HISS gives AlAsS (#55) a calculated band gap by HISS of 2.46 eV and a calculated excess of the least direct gap over the band gap by HISS of 0.14 eV. HISS predicts that ZnAl₂O₄ spinel (#227) has a calculated band gap by HISS of 7.13 eV and a calculated excess of the least direct gap over the band gap by HISS of 0.00 eV. HISS predicts that ZnBeS2 (Pmc21) has a calculated band gap by HISS of 4.89 eV and a calculated excess of the least direct gap over the band gap by HISS of 0.19 eV. HISS gives KH₂S₃ (#1) a calculated band gap by HISS of 3.86 eV and a calculated excess of the least direct gap over the band gap by HISS of 0.07 eV. HISS predicts that Na2BeSiSe4 (C2) has a calculated band gap by HISS of 4.15 eV and a calculated excess of the least direct gap over the band gap by HISS of 0.00 eV. HISS gives NaSrSbSe3 (P1) a calculated band gap by HISS of 2.42 eV and a calculated excess of the least direct gap over the band gap by HISS of 0.05 eV. HISS predicts that LiAsO3 (Pnna) has a calculated band gap by HISS of 5.68 eV and a calculated excess of the least direct gap over the band gap by HISS of 0.00 eV. HISS predicts that orthorhombic MgSiN₂ has a calculated band gap by HISS of 6.49 eV and a calculated excess of the least direct gap over the band gap by HISS of 0.46 eV. In the lab, it shows a band gap of 5.6 eV (wurtzite-type superstructure, orthorhombic, powder, X-ray absorption and emission spectroscopy). HISS predicts that CdAs₂O₆ (#193) has a calculated band gap by HISS of 5.36 eV and a calculated excess of the least direct gap over the band gap by HISS of 0.04 eV. HISS gives Na6MgCd3Sb2O12 (P2) a calculated band gap by HISS of 4.32 eV. HISS predicts that ScIn₅Al₆O₁₈ (#8) has a calculated band gap by HISS of 5.69 eV. HISS predicts that Be₃B₂O₃N₂ (#160) has a calculated band gap by HISS of 8.39 eV and a calculated excess of the least direct gap over the band gap by HISS of 0.87 eV. HISS predicts that In₄Se₃S (#186) has a calculated band gap by HISS of 1.61 eV and a calculated excess of the least direct gap over the band gap by HISS of 0.00 eV. HISS predicts that antiperovskite Mg₃SbN has a calculated band gap by HISS of 1.79 eV and a calculated excess of the least direct gap over the band gap by HISS of 0.04 eV. When Mg3SbN (Pm-3m) is measured, the smallest direct gap is 1.3 eV (film, 295 K, optical absorption onset). HISS predicts that Cu₂ZnGeSe₂S₂ (#31) has a calculated band gap by HISS of 1.93 eV and a calculated excess of the least direct gap over the band gap by HISS of 0.00 eV. When Cu2ZnGeSe2S2 (alloy, I-4) is measured, the band gap is 1.69 eV (film, external quantum efficiency edge). HISS gives SiTe₂ (#146) a calculated band gap by HISS of 2.22 eV and a calculated excess of the least direct gap over the band gap by HISS of 0.21 eV.